Sn substituting for As in Cs2SiAs2 [Ibam] (25% Sn) was studied in r²SCAN, where its net spin magnetic moment per cell equals 1 μ_B and its maximum local spin moment equals 0.198 μ_B.

Within r2SCAN+rVV10, a Ni substitutional on Zn (site 2 of 6) in ordered Mg₀.₂₅Zn₀.₇₅O [Pm] (1/12 substitution) (remark: doubtful) is found to have a calculated maximum gap around the Fermi energy of 0.404 eV. As measured, Mg0.25Zn0.75O (alloy, P63mc) has a band gap of 3.83 eV (film, optical absorption).

Within r²SCAN, a neutral Ba-site vacancy (9-fold site) in Ba2 Co1 O4 [Pnma] (supercell size: 28 atoms) (remark: not the ground state) is found to have a net spin magnetic moment per cell of 18 μ_B and a maximum local spin moment of 2.865 μ_B.

Within GGA-PBEsol, the rock-salt potassium fluoride (110) surface (t_film = 5.6 Å) is found to have an EA of 0.98 eV.

Within HSE, B20 osmium monosilicide is found to have a calculated VBM–CBM gap of 1.16 eV. When it is measured, the band gap is 0.34 eV (cubic).

Within GGA-PBEsol, the zinc-blende copper(I) bromide (110) surface (t_film = 7.9 Å) is found to have an EA of 4.20 eV.

spinel FeCo₂O₄ was studied in PET-OMat-S (machine-learned potential), where its νH equals 0.340, its longitudinal wave speed cL in a polycrystal equals 7.261 km/s, its transverse sound velocity vt of the polycrystalline aggregate equals 3.571 km/s and its Debye temperature derived from elastic moduli equals 555.0 K.

phi-AgIn2 [I4/mcm] was studied in PW91 (remark: doubtful: it includes the strain energy of another functional's geometry), where its E_f equals -0.03 eV/atom.

Within HSE06@PBE, a (11-20) film of K2PtC2 (about 10 Å thick (on the ordered crystal's own axes)) is found to have a calculated VBM–CBM gap of 1.51 eV.

Within GGA-PBE, the Hf1 Nb1 O4 (010) surface [Pmmn] (t_film = 3.6 Å) is found to have an electronic density of states near the Fermi level (within about 0.2 eV) of 0.215 states/eV per atom.

Within r²SCAN, Cu3TaSeS3 [R3m] is found to have a reciprocal of the direction-averaged inverse hole effective mass of 0.752 m₀, a highest Γ-point phonon frequency of the simulation cell of 416.0 cm⁻¹ and an E_mix (ref. Cu₃TaSe₄ and Cu₃TaS₄, both P4̄3m) of -2.693 meV per atom.

Within rev-vdW-DF2, Sb substituting for Se (site 4 of 4) in SnSSe [Cm] (1 in 8) (remark: doubtful: it includes the strain energy of another functional's geometry) is found to have a substitution energy of 1.51 eV.

Within GGA-PBE, a neutral Zr-on-Hf antisite defect (site 3 of 3) in Hf3 Se5 Te3 Zr1 [Pm] (24-atom host supercell, chemical potentials taken from the elemental phases) (remark: doubtful: it includes the strain energy of another functional's geometry) is found to have a formation enthalpy of -0.07 eV.

Within PBEsol+D3(BJ), the (110) surface of thortveitite-type Cd2As2O7 [C2/m] (16.4 Å film) is found to have an ionization energy of 7.11 eV.

Within GGA-PBE, Ga1 In2 S2 Te2 [Pm] is found to have an a-axis lattice constant of 7.576 Å, a unit-cell edge length b of 4.148 Å, a lattice parameter c of 13.59 Å, a calculated density of 4.817 g/cc, a mean nearest-neighbour distance of 2.601 Å and a ∠(a, c) of the conventional cell of 92.43 deg.

the zirconium disulfide (010) surface [P2₁/c] (t_film = 12.7 Å) was studied in GGA-PBEsol, where its EA equals 3.42 eV.

Within GGA-PBE, a neutral Lu vacancy in RbLuO2 [R-3m] (28-atom cell, from the pure elements) is found to have a formation enthalpy of 11.63 eV.

Within LDA, the ordered Sc₀.₅Al₀.₅N (101̄0) surface [R3̄m] (t_film = 5.2 Å) is found to have a calculated VBM–CBM gap of 0.00 eV.

the Co1 Ge3 Pd2 Ti3 (010) surface [Amm2] (t_film = 5.7 Å) was studied in WC, where its workfunction equals 3.77 eV.

Within GGA-PBEsol, rock-salt BaO [Fm-3m] is found to have an atomic volume of 20.7 Å^3/atom.

the Nb1 Ta2 Te6 (010) surface [C2/m] (t_film = 3.6 Å) was studied in GGA-PBEsol, where its mean nearest-neighbour distance equals 2.663 Å, its separation of the film's two opposite outermost atomic planes equals 2.800 Å and its shortest interatomic distance d_min equals 2.660 Å.

A Mn substitutional on Al in Al2 Co1 Cu1 [P4/mmm] (doped with 12.5% manganese) was studied in GGA-PBEsol, where its a-axis lattice constant equals 2.855 Å, its lattice parameter c equals 5.890 Å, its mean dopant–neighbour distance over the 14 closest atoms equals 2.662 Å and its relative change in volume per atom equals -0.079 %.

Within GGA-PBE, O8 Si1 Sn1 Ti2 [I4̄m2] is found to have an atomic volume of 11.1 Å^3/atom.

Within r²SCAN, Ti2Ge2SeS [P4mm] is found to have a calculated HOMO-LUMO energy gap ΔEHL of 0.000 eV.

Within r²SCAN, C6 Pb1 Si5 [Cm] is found to have an average distance between C and its 4 nearest neighbours of 1.956 Å.

Within GGA-PBE, a B substitutional on C in C1 Ge1 Pb2 [R3m] (1/7 substitution) is found to have an electronic density of states near the Fermi level (within about 0.4 eV) of 0.281 states/eV per atom.

Within spline MEAM (force field), the molybdenum (110) surface [Im3̄m] (t_film = 20.1 Å) is found to have a surface formation energy of 2.62 J m-2. When Mo (bcc, Im-3m) is measured, the mean surface energy is 2.2 J/m².

the Al4 Ge1 O8 (001) surface [C2/m] (t_film = 22.7 Å) was studied in HSE06@PBE, where its calculated VBM–CBM gap equals 3.99 eV.

Within PET-OMAD-S (machine-learned potential), the Al2 N3 Ti1 (010) surface [Pmmn] (t_film = 6.1 Å) is found to have a surface formation energy of 1.52 J m-2.

Substitutional Ag in lithium [P3̄m1] (1/72 substitution) was studied in GGA-PBEsol, where its a-axis lattice constant equals 3.053 Å, its lattice parameter c equals 4.980 Å, its mean dopant–neighbour distance over the 12 closest atoms equals 2.919 Å and its relative change in volume per atom equals -1.415 %.

A sheet of TiS3 [P21/m] (1 layer) was studied in HSE, where its calculated Eg^dir equals 1.141 eV. In the lab, bulk TiS3 (P21/m) shows a band gap of 1.3 eV.

Within PBE+D3(BJ), Mo2 Re1 S8 W1 [Pm] is found to have an atomic volume of 17.1 Å^3/atom.